Calculated properties

We ran MACE-MPA-0 (machine-learned potential) on Mg4IrRhGe2 in P-6m2, No. 187 and found that its atomic volume is 17.6 A^3/atom. When Ag5BrI4 in I4/mmm, No. 139 (biaxial ε∥ = +2%, (110) plane) is calculated with r²SCAN, the direction-averaged optical dielectric constant is 6.088 and the long-wavelength refractive index n∞ averaged over polarisation directions is 2.467. We ran AM05 on Mg2Cd3S5 in R3m (+0.75% biaxial strain in the (0001) plane) and found that its calculated energy band gap is 1.78 eV. We ran vdW-DF-C09 on Ta2W2Ru in C2/m, No. 12 and found that its atomic volume is 16.0 A^3/atom. When Ga2AlPSb2 in P3m1, No. 156 is calculated with SCAN (remark: doubtful: it includes the strain energy of another functional's geometry), the formation energy is -0.26 eV per atom. We ran PBEsol+SOC on VFeCoGe in F-43m, No. 216 and found that its magnetization M is 0.49 μB per atom. In the lab, VFeCoGe (alloy, Im-3m) shows a saturation moment per atom of 0.4481 μB (100 K, magnetization isotherm to 3 T). We ran HSE12 on Ba2Rh in P6_3mc, No. 186 and found that its density of states N(E) averaged over approximately EF ± 0.2 eV is 0.516 states/eV per atom, its arithmetic mean of the Voigt and Reuss shear moduli is 5.29 GPa, its Hill Young's modulus EH is 13.76 GPa, its elastic constant C11 is 31.77 GPa, its elastic constant C12 is 12.89 GPa and its elastic constant C13 is 4.95 GPa. We ran r²SCAN on Li2AcBSe4 in I-42m, No. 121 and found that its ρ is 5.382 g/cc, its mean nearest-neighbour (NN) spacing is 2.348 angstrom, its a is 6.698 angstrom, its c lattice constant is 7.808 angstrom and its mean shortest distance from Se to any other atom is 2.081 angstrom. We ran GW (G₀W₀@r²SCAN) on spinel MgSc2Se4 in Fd-3m and found that its calculated lowest direct band-gap energy E_dir is 2.588 eV. Experiment gives it an optical gap of 2.3 eV (a weak edge, below a stronger one near 2.8 eV, at 295 K, from a Tauc plot of absorption, on a powder). We ran PET-MAD-S 1.6 (machine-learned potential) on Sc2PdAl6 in P-3m1, No. 164 and found that its formation energy is -0.53 eV per atom. When CaPtSi in P4/nmm, No. 129 is calculated with r²SCAN, the atomic volume is 20.4 A^3/atom. When MgHg3S2Te2 in Pm, No. 6 is calculated with PBEsol, the lowest zone-centre optic mode frequency (negative when imaginary) is 15.05 cm-1.